First-principles data

SnCu2Sb (space group #187) was studied in r²SCAN, where its resistivity–mean free path product in the basal plane equals 9.544 10⁻¹⁶ Ω m² and its ρλ figure of merit for c-axis transport equals 11.66 10⁻¹⁶ Ω m².
In2NAs (space group #160) was studied in r²SCAN, where its resistivity–mean free path product in the basal plane equals 49.84 10⁻¹⁶ Ω m² and its ρλ figure of merit for c-axis transport equals 112.4 10⁻¹⁶ Ω m².
B2 CuZn (+1% biaxial strain in the (111) plane) was studied in r²SCAN, where its resistivity–mean free path product in the basal plane equals 7.149 10⁻¹⁶ Ω m², its ρλ figure of merit for c-axis transport equals 7.093 10⁻¹⁶ Ω m², its strain energy per atom equals 2.062 meV per atom and its average in-plane stress (σxx + σyy)/2 (tensile > 0) equals 2.683 GPa.
hcp Ag (space group P63/mmc) was studied in LDA (VWN), where its resistivity–mean free path product in the basal plane equals 7.979 10⁻¹⁶ Ω m² and its ρλ figure of merit for c-axis transport equals 8.720 10⁻¹⁶ Ω m².
hexagonal close-packed Ti was studied in r²SCAN, where its resistivity–mean free path product in the basal plane equals 13.08 10⁻¹⁶ Ω m² and its ρλ figure of merit for c-axis transport equals 10.46 10⁻¹⁶ Ω m².
TiW2 (space group #164) was studied in r²SCAN, where its resistivity–mean free path product in the basal plane equals 7.049 10⁻¹⁶ Ω m² and its ρλ figure of merit for c-axis transport equals 7.675 10⁻¹⁶ Ω m².
TiCd (space group #129) (+1% biaxial strain in the (001) plane) was studied in r²SCAN, where its resistivity–mean free path product in the basal plane equals 14.04 10⁻¹⁶ Ω m², its ρλ figure of merit for c-axis transport equals 20.10 10⁻¹⁶ Ω m² and its average in-plane stress (σxx + σyy)/2 (tensile > 0) equals 1.599 GPa.
epsilon-ZrH2 (space group #139) was studied in LDA, where its resistivity–mean free path product in the basal plane equals 20.25 10⁻¹⁶ Ω m² and its ρλ figure of merit for c-axis transport equals 18.37 10⁻¹⁶ Ω m².
rock-salt NbC (space group #225) (+0.8% biaxial strain in the (111) plane) was studied in r²SCAN, where its resistivity–mean free path product in the basal plane equals 7.271 10⁻¹⁶ Ω m², its ρλ figure of merit for c-axis transport equals 7.070 10⁻¹⁶ Ω m², its strain energy per atom equals 2.683 meV per atom and its average in-plane stress (σxx + σyy)/2 (tensile > 0) equals 4.717 GPa.
Al (space group Fm-3m) (+2% uniaxial strain along [001], other dimensions held) was studied in vdW-DF, where its resistivity–mean free path product in the basal plane equals 5.085 10⁻¹⁶ Ω m², its ρλ figure of merit for c-axis transport equals 4.969 10⁻¹⁶ Ω m², its strain energy per atom equals 2.658 meV per atom and its uniaxial stress (tension positive) equals 1.996 GPa.
InCu2Sn (space group #187) (on the lattice of AgCu2Sn) was studied in GGA-PBEsol, where its resistivity–mean free path product in the basal plane equals 8.092 10⁻¹⁶ Ω m² and its ρλ figure of merit for c-axis transport equals 9.393 10⁻¹⁶ Ω m².
Ti2Ag (space group I4/mmm) was studied in GGA-PBEsol, where its resistivity–mean free path product in the basal plane equals 14.41 10⁻¹⁶ Ω m² and its ρλ figure of merit for c-axis transport equals 10.03 10⁻¹⁶ Ω m².
Within LDA, face-centered cubic Pt (+2.4% biaxial strain in the (001) plane, other dimensions held) is found to have a resistivity–mean free path product in the basal plane of 3.569 10⁻¹⁶ Ω m², a ρλ figure of merit for c-axis transport of 3.474 10⁻¹⁶ Ω m², a strain energy per atom of 32.09 meV per atom and an average in-plane stress (σxx + σyy)/2 (tensile > 0) of 13.50 GPa.
Within GGA-PBEsol, hcp Cd is found to have a resistivity–mean free path product in the basal plane of 12.27 10⁻¹⁶ Ω m² and a ρλ figure of merit for c-axis transport of 11.40 10⁻¹⁶ Ω m².
In (space group #139) (+0.5% biaxial strain in the (001) plane) was studied in AM05, where its resistivity–mean free path product in the basal plane equals 6.938 10⁻¹⁶ Ω m², its ρλ figure of merit for c-axis transport equals 7.541 10⁻¹⁶ Ω m², its strain energy per atom equals 0.070 meV per atom and its average in-plane stress (σxx + σyy)/2 (tensile > 0) equals 0.185 GPa.
LaCu2 (space group P6/mmm) was studied in GGA-PBEsol, where its resistivity–mean free path product in the basal plane equals 9.510 10⁻¹⁶ Ω m² and its ρλ figure of merit for c-axis transport equals 15.88 10⁻¹⁶ Ω m².
Within GGA-PBEsol, TiTa2Ru3 (space group #123) is found to have a resistivity–mean free path product in the basal plane of 8.568 10⁻¹⁶ Ω m², a ρλ figure of merit for c-axis transport of 6.103 10⁻¹⁶ Ω m², a Poisson's ratio νH in the Hill approximation of 0.344, an aggregate compressional wave velocity VP of 5.377 km s⁻¹, a polycrystalline transverse sound velocity of 2.623 km s⁻¹ and a θD from the mean sound velocity of 355.7 K.
Within r²SCAN, TaNb2C3 (space group #164) is found to have a resistivity–mean free path product in the basal plane of 8.058 10⁻¹⁶ Ω m², a ρλ figure of merit for c-axis transport of 8.330 10⁻¹⁶ Ω m², a Poisson's ratio νH in the Hill approximation of 0.220, an aggregate compressional wave velocity VP of 7.854 km s⁻¹, a polycrystalline transverse sound velocity of 4.704 km s⁻¹ and a θD from the mean sound velocity of 692.5 K.
IrPt (space group #187) was studied in BLYP, where its resistivity–mean free path product in the basal plane equals 5.116 10⁻¹⁶ Ω m² and its ρλ figure of merit for c-axis transport equals 3.796 10⁻¹⁶ Ω m².
Within GGA-PBEsol, alpha-NiS (space group #194) is found to have a resistivity–mean free path product in the basal plane of 14.10 10⁻¹⁶ Ω m², a ρλ figure of merit for c-axis transport of 6.639 10⁻¹⁶ Ω m², a Poisson's ratio νH in the Hill approximation of 0.432, an aggregate compressional wave velocity VP of 5.679 km s⁻¹, a polycrystalline transverse sound velocity of 1.962 km s⁻¹ and a θD from the mean sound velocity of 284.4 K. As measured, it has a Debye temperature of 373 K (calorimetric, low-temperature heat capacity).
Within GGA-PBEsol, B2 RuAl (space group #221) (-2.25% biaxial strain in the (111) plane, other dimensions held) is found to have a resistivity–mean free path product in the basal plane of 5.266 10⁻¹⁶ Ω m², a ρλ figure of merit for c-axis transport of 5.429 10⁻¹⁶ Ω m², a strain energy per atom of 23.41 meV per atom and an average in-plane stress (σxx + σyy)/2 (tensile > 0) of -13.44 GPa.
rock-salt LaS (space group Fm-3m) (+3% biaxial strain in the (001) plane) was studied in r²SCAN, where its resistivity–mean free path product in the basal plane equals 12.59 10⁻¹⁶ Ω m², its ρλ figure of merit for c-axis transport equals 10.86 10⁻¹⁶ Ω m², its strain energy per atom equals 28.55 meV per atom and its average in-plane stress (σxx + σyy)/2 (tensile > 0) equals 5.454 GPa.
Within r²SCAN, RuCu (space group P-6m2) is found to have a resistivity–mean free path product in the basal plane of 4.251 10⁻¹⁶ Ω m² and a ρλ figure of merit for c-axis transport of 6.218 10⁻¹⁶ Ω m².
HfWNbC3 (space group #156) was studied in GGA-PBEsol, where its resistivity–mean free path product in the basal plane equals 13.10 10⁻¹⁶ Ω m², its ρλ figure of merit for c-axis transport equals 12.69 10⁻¹⁶ Ω m², its Poisson's ratio νH in the Hill approximation equals 0.232, its aggregate compressional wave velocity VP equals 6.954 km s⁻¹, its polycrystalline transverse sound velocity equals 4.106 km s⁻¹ and its θD from the mean sound velocity equals 607.6 K.